Calculated properties

- ThAu2InAl (Pnma): r²SCAN atomic volume 22.0 Å3/atom
- Sc2Ir3Al9 (C2/c): r²SCAN atomic volume 15.9 Å3/atom
- Ag7NiAl8Te15I (P1): r²SCAN atomic volume 30.2 Å3/atom
- S4O11 (P21): r²SCAN atomic volume 15.5 Å3/atom
- Cu6Ge (R-3m): r²SCAN atomic volume 12.0 Å3/atom
- Hf6TaIn3C6Bi2 (P-3m1): r²SCAN+rVV10 atomic volume 17.2 Å3/atom
- LiSiB6 (Cmce): r²SCAN atomic volume 8.8 Å3/atom
- K4MgSi2Se2 (P-42m): r²SCAN+rVV10 atomic volume 29.5 Å3/atom
- NiPdAlGe2 (P3m1): r²SCAN atomic volume 15.4 Å3/atom
- GaOF (Pmmn): rev-vdW-DF2 atomic volume 11.2 Å3/atom
- boron monoselenide (C2/m): vdW-DF-cx atomic volume 16.5 Å3/atom
- lithium beryllium antimonide (LiBeSb) (F-43m): r²SCAN+rVV10 atomic volume 16.8 Å3/atom; vs measured: LiBeSb (P63mc): volume = 16.78 Å³/atom (diffraction)